Calculated properties

[PW91] Ag₂GeNi (space group No. 156), at a pressure of 5 GPa (remark: doubtful: the k-mesh, or the interpolation on it, may be too coarse): mean density of states in a window of roughly ±0.2 eV centred on EF = 0.339 states/eV per atom, Fermi velocity averaged over the Fermi surface = 5.970 10⁵ m/s
[vdW-DF-cx] TaNbS8 (space group P422): mean density of states in a window of roughly ±0.2 eV centred on EF = 0.255 states/eV per atom
[DFT (PBEsol)] Pd₂Si₄TiZr (space group No. 6), +1.5% shear deformation between [010] and [001]: mean density of states in a window of roughly ±0.2 eV centred on EF = 0.416 states/eV per atom, E(ε) − E(0) = 0.804 meV per atom, shear stress component = 1.139 GPa
[rVV10] MoP₂V (space group No. 44): mean density of states in a window of roughly ±0.2 eV centred on EF = 0.561 states/eV per atom, Fermi velocity averaged over the Fermi surface = 3.473 10⁵ m/s
[r2SCAN meta-GGA] TiAl3 (space group Pmm2): mean density of states in a window of roughly ±0.2 eV centred on EF = 0.608 states/eV per atom, GH = 69.29 GPa, Hill-averaged Young's modulus = 171.4 GPa, relative energy E_rel (reference: I4/mmm structure) = 173.8 meV per atom, Voigt-Reuss-Hill Poisson ratio ν_VRH = 0.237, longitudinal wave velocity of the polycrystalline aggregate = 7.745 km/s; vs observed: TiAl3 (tI8, I4/mmm): shear modulus = 93 GPa (polycrystal, average of single-crystal constants); TiAl3 (I4/mmm): Young's modulus = 220 GPa (nanoindentation), Poisson's ratio = 0.16 (single crystal)
[DFT (PBEsol)] PtPdNi2Si4 (space group Pm), -0.8% biaxial strain in the (001) plane: mean density of states in a window of roughly ±0.2 eV centred on EF = 0.263 states/eV per atom, E(ε) − E(0) = 1.594 meV per atom, half-trace of the in-plane stress tensor (compression negative) = -2.383 GPa
[DFT (PBE)] Zr2CSn MAX phase (space group P63/mmc): mean density of states in a window of roughly ±0.2 eV centred on EF = 0.404 states/eV per atom
[DFT (PBEsol)] CuO₂Tl (space group No. 166): mean density of states in a window of roughly ±0.2 eV centred on EF = 0.573 states/eV per atom, Fermi velocity averaged over the Fermi surface = 2.509 10⁵ m/s
[rSCAN] HgN₂Ti₂ (space group No. 99): mean density of states in a window of roughly ±0.2 eV centred on EF = 0.494 states/eV per atom
[DFT (PBEsol)] AgGaOS (space group No. 25), ε_biax = -1.2% in the (010) plane: mean density of states in a window of roughly ±0.2 eV centred on EF = 0.123 states/eV per atom, E(ε) − E(0) = 2.654 meV per atom, half-trace of the in-plane stress tensor (compression negative) = -1.960 GPa
[DFT (PBEsol)] NiAs-type BiNi: mean density of states in a window of roughly ±0.2 eV centred on EF = 0.631 states/eV per atom
[r2SCAN meta-GGA] L12 Pt₃Sn: mean density of states in a window of roughly ±0.2 eV centred on EF = 0.277 states/eV per atom, Fermi velocity averaged over the Fermi surface = 3.223 10⁵ m/s
[optB88-vdW] Li₂S₄ScTa (space group No. 10), +3% uniaxial deformation along [010], cell otherwise fixed: mean density of states in a window of roughly ±0.2 eV centred on EF = 0.382 states/eV per atom
[r2SCAN meta-GGA] PtNi3Ge4 (space group R3): mean density of states in a window of roughly ±0.2 eV centred on EF = 0.371 states/eV per atom
[DFT (PBEsol)] FeMnPd₆ (space group No. 225), cell parameters taken from MnFeNi₆: mean density of states in a window of roughly ±0.2 eV centred on EF = 0.804 states/eV per atom, spin polarization P close to the Fermi level = 0.26 %, highest spin magnetic moment among all atomic sites = 3.135 μB
[LAK] NiPt (space group No. 166): mean density of states in a window of roughly ±0.2 eV centred on EF = 0.396 states/eV per atom, Fermi velocity averaged over the Fermi surface = 7.153 10⁵ m/s, spin polarization P close to the Fermi level = -20.52 %, highest spin magnetic moment among all atomic sites = 1.099 μB; vs observed: Ni0.5Pt0.5 (alloy, Fm-3m): ordered moment = 0.28 μB (for Ni, magnetic diffuse neutron scattering)
[DFT (PBE)] Re₂S₃Se (space group No. 156), cell parameters taken from W₂S₃Se: mean density of states in a window of roughly ±0.2 eV centred on EF = 0.789 states/eV per atom, spin polarization P close to the Fermi level = 17.74 %, highest spin magnetic moment among all atomic sites = 0.378 μB
[DFT (PBE)] LaMnSbO (space group P4/nmm), on the lattice of LaZnSbO: mean density of states in a window of roughly ±0.2 eV centred on EF = 0.612 states/eV per atom, spin polarization P close to the Fermi level = -14.93 %, highest spin magnetic moment among all atomic sites = 3.565 μB; vs observed: LaMnSbO (P4/nmm): ordered moment = 3.45 μB (for Mn, at about 2 K, by neutron diffraction, on a powder)
[TPSS] NaCl-type PY: mean density of states in a window of roughly ±0.2 eV centred on EF = 0.102 states/eV per atom
[DFT (PBE)] rocksalt BiSc (space group No. 225), +1% uniaxial deformation along [111], cell otherwise fixed: mean density of states in a window of roughly ±0.2 eV centred on EF = 0.196 states/eV per atom, Fermi velocity averaged over the Fermi surface = 6.369 10⁵ m/s, E(ε) − E(0) = 0.786 meV per atom, uniaxial stress (tension positive) = 0.879 GPa
[DFT-LDA] GeSiCSn (space group P3m1), +1.2% uniaxial strain along [0001]: mean density of states in a window of roughly ±0.2 eV centred on EF = 0.076 states/eV per atom
[PBE+rVV10L] BiSe (space group No. 194) (remark: doubtful): mean density of states in a window of roughly ±0.2 eV centred on EF = 0.561 states/eV per atom, Fermi velocity averaged over the Fermi surface = 6.615 10⁵ m/s
[DFT-LDA] C₃GePb₄ (space group No. 160): mean density of states in a window of roughly ±0.2 eV centred on EF = 0.225 states/eV per atom
[DFT (PBE)] fcc Cu: mean density of states in a window of roughly ±0.2 eV centred on EF = 0.305 states/eV per atom, Fermi velocity averaged over the Fermi surface = 10.89 10⁵ m/s, GH = 50.21 GPa, Hill-averaged Young's modulus = 134.3 GPa, elastic stiffness constant C11 = 172.8 GPa, elastic stiffness constant C12 = 120.6 GPa; vs observed: shear modulus = 45 GPa (approximate), Young's modulus = 117 GPa (bulk material), C11 = 166.1 GPa (fcc, single crystal, 298 K, adiabatic), C12 = 121.4 GPa (cubic, single crystal, 298 K)
[r2SCAN meta-GGA] CoMnNi₃Pd₃ (space group No. 115), ε_biax = -3% in the (001) plane: mean density of states in a window of roughly ±0.2 eV centred on EF = 0.666 states/eV per atom, spin polarization P close to the Fermi level = -58.74 %, highest spin magnetic moment among all atomic sites = 3.986 μB, E(ε) − E(0) = 21.57 meV per atom, half-trace of the in-plane stress tensor (compression negative) = -9.369 GPa
[DFT (PBE)] PTa (space group No. 194): mean density of states in a window of roughly ±0.2 eV centred on EF = 0.360 states/eV per atom, Fermi velocity averaged over the Fermi surface = 3.674 10⁵ m/s
[DFT (PBE)] Ga3AlN2As2 (space group P3m1), at 2.5 GPa: mean density of states in a window of roughly ±0.2 eV centred on EF = 0.142 states/eV per atom
[SCAN] WC-type NbN (space group P-6m2): mean density of states in a window of roughly ±0.2 eV centred on EF = 0.092 states/eV per atom
[DFT (PBE)] BaRuBi2 (space group I4/mmm) (remark: doubtful): mean density of states in a window of roughly ±0.2 eV centred on EF = 0.445 states/eV per atom
[r2SCAN meta-GGA] NbS₂, 2D slab: mean density of states in a window of roughly ±0.2 eV centred on EF = 0.885 states/eV per atom
[DFT (PBE)] Co₂NiPtSi₄ (space group No. 6): mean density of states in a window of roughly ±0.2 eV centred on EF = 0.289 states/eV per atom
[DFT (PBE)] Sb₇Sn (space group No. 160), +1% axial strain in the [11-20] direction: mean density of states in a window of roughly ±0.2 eV centred on EF = 0.344 states/eV per atom, E(ε) − E(0) = 0.620 meV per atom, uniaxial stress (tension positive) = 0.490 GPa